Computed values

| compound | symmetry | system | theory | remark | result | expt. |
|---|---|---|---|---|---|---|
| ordered CdSe₀.₅Te₀.₅ | R-3m | - | r2SCAN meta-GGA | - | D(E) averaged from about 0.2 eV below to about 0.2 eV above EF 0.224 states/eV per atom; Fermi velocity averaged over the Fermi surface 4.139 10⁵ m/s | - |
| Mn₂FeNi | P4/mmm | ε_biax = +1% in the (100) plane | DFT (PBEsol) | doubtful | D(E) averaged from about 0.2 eV below to about 0.2 eV above EF 1.394 states/eV per atom; Fermi velocity averaged over the Fermi surface 2.611 10⁵ m/s; E(ε) − E(0) 2.718 meV per atom; average in-plane stress (tensile positive) 4.154 GPa | - |
| TlVCSn | P3m1 | - | revTPSS | - | D(E) averaged from about 0.2 eV below to about 0.2 eV above EF 0.606 states/eV per atom; Fermi velocity averaged over the Fermi surface 2.516 10⁵ m/s | - |
| MoAsBr | P-6m2 | - | rev-vdW-DF2 | - | D(E) averaged from about 0.2 eV below to about 0.2 eV above EF 0.950 states/eV per atom | - |
| Ge2InSbTe5 | P3m1 | -1.5% uniaxial strain along [1-100] | rVV10 | doubtful | D(E) averaged from about 0.2 eV below to about 0.2 eV above EF 0.336 states/eV per atom | - |
| FePdB2 | I-4m2 | on the lattice of FeNiB2 | DFT (PBE) | - | D(E) averaged from about 0.2 eV below to about 0.2 eV above EF 0.568 states/eV per atom; near-EF spin polarization -70.84 %; maximum spin magnetic moment on a single atom 0.684 μ_B | - |
| NiAs | F-43m | - | revPBE | - | D(E) averaged from about 0.2 eV below to about 0.2 eV above EF 0.868 states/eV per atom; E − E(P63/mmc) 386.8 meV per atom | - |
| TiFeH2 | Cmmm | -2.4% biaxial strain in the (001) plane, other dimensions held | DFT (PBE) | - | D(E) averaged from about 0.2 eV below to about 0.2 eV above EF 0.665 states/eV per atom; maximum spin magnetic moment on a single atom 0.000 μ_B; E(ε) − E(0) 11.69 meV per atom; average in-plane stress (tensile positive) -11.64 GPa | - |
| LiIn | R-3m | - | DFT-LDA | - | D(E) averaged from about 0.2 eV below to about 0.2 eV above EF 0.436 states/eV per atom; Fermi velocity averaged over the Fermi surface 9.281 10⁵ m/s; E − E(Fd-3m) 119.5 meV per atom | - |
| ordered Zr₀.₅Ti₀.₅Si₂ | Amm2 | ε_biax = -0.5% in the (001) plane | DFT (PBE) | - | D(E) averaged from about 0.2 eV below to about 0.2 eV above EF 0.234 states/eV per atom; E(ε) − E(0) 0.763 meV per atom; average in-plane stress (tensile positive) -1.483 GPa | - |
| Ca₄Cu₂PbBi | R-3m | - | DFT-LDA | doubtful | D(E) averaged from about 0.2 eV below to about 0.2 eV above EF 0.288 states/eV per atom | - |
| VN | Fm-3m | - | DFT (PBEsol) | - | D(E) averaged from about 0.2 eV below to about 0.2 eV above EF 0.819 states/eV per atom; Fermi velocity averaged over the Fermi surface 4.534 10⁵ m/s; GH 174.8 GPa; E_Hill 448.6 GPa; elastic constant C12 169.5 GPa; elastic constant C44 131.7 GPa | shear modulus 142 GPa (NaCl type), Young's modulus 357 GPa (NaCl type); VN (Fm-3m): C12 135 GPa (film, line-focus acoustic microscopy), C44 133 GPa (film, line-focus acoustic microscopy) |
| TiCrP | P-62m | - | rev-vdW-DF2 | - | D(E) averaged from about 0.2 eV below to about 0.2 eV above EF 0.553 states/eV per atom | - |
| Zr2TaTiSi4 | Pm | +3% uniaxial strain along [100] | revPBE | - | D(E) averaged from about 0.2 eV below to about 0.2 eV above EF 0.415 states/eV per atom | - |
| rock-salt VC | Fm-3m | +1.6% biaxial strain in the (001) plane | DFT-LDA | - | D(E) averaged from about 0.2 eV below to about 0.2 eV above EF 0.575 states/eV per atom; Fermi velocity averaged over the Fermi surface 4.590 10⁵ m/s | - |
| TaCu₂ | Fd-3m | - | DFT (PBE) | - | D(E) averaged from about 0.2 eV below to about 0.2 eV above EF 1.819 states/eV per atom | - |